DFT results

NpAlGa (P6/mmm, hexagonal), (0001)-plane biaxial strain: +2.4%
functional: DFT (PBEsol)
volume per atom: 18.5 A^3/atom

RuGe2 (Cmce)
functional: DFT (PBEsol)
volume per atom: 16.0 A^3/atom

V3Al (Cmcm, orthorhombic)
functional: DFT (PBEsol)
volume per atom: 13.4 A^3/atom

tetragonal YNbO4 (I41/a, tetragonal)
functional: DFT (PBEsol)
volume per atom: 12.1 A^3/atom
lab value: YNbO4 (C2/c): volume 12.36 Å³/atom (diffraction)

AgZn5 (Cmmm, orthorhombic), (001)-plane biaxial strain: +1.2%
functional: DFT (r2SCAN)
volume per atom: 14.8 A^3/atom

AgSnBi (F-43m)
functional: BLYP
volume per atom: 30.7 A^3/atom

Na2SnCl6 (Fm-3m, cubic)
functional: WC
volume per atom: 25.3 A^3/atom

Pt2Pd5 (C2/m)
functional: EAM (force field)
volume per atom: 14.6 A^3/atom

Sr3Ge2O7 (I4/mmm, tetragonal), +1.5% [110] uniaxial strain
functional: rigid-ion Morse (force field)
volume per atom: 12.5 A^3/atom

MgLa3N (Pmmm, orthorhombic)
functional: HSE12s
volume per atom: 28.5 A^3/atom

LaZnNb2O7Cl (P4/mmm, tetragonal)
functional: DFT (r2SCAN)
volume per atom: 14.8 A^3/atom

C6H8N2Se2 (P21/c, monoclinic)
functional: PBEsol+D3
volume per atom: 10.5 A^3/atom

L12 NbCo3 (Pm-3m), +0.8% uniaxial strain along [001]
functional: PET-MAD-S 1.6 (machine-learned potential)
volume per atom: 11.8 A^3/atom

TcPdO4 (P21/c, monoclinic), (001)-plane biaxial strain: -1.5%
functional: DFT (r2SCAN)
volume per atom: 10.7 A^3/atom

C8H10N2 (P21/c, monoclinic), under 2 GPa
functional: HSE06+D3(BJ)
volume per atom: 7.8 A^3/atom
lab value: C8H10N2 (P21/c) at ambient pressure: volume 9.35 Å³/atom (295 K, diffraction)

Ca6Mg2CN (P4/mmm), at 1 GPa
functional: DFT (PBEsol)
volume per atom: 24.9 A^3/atom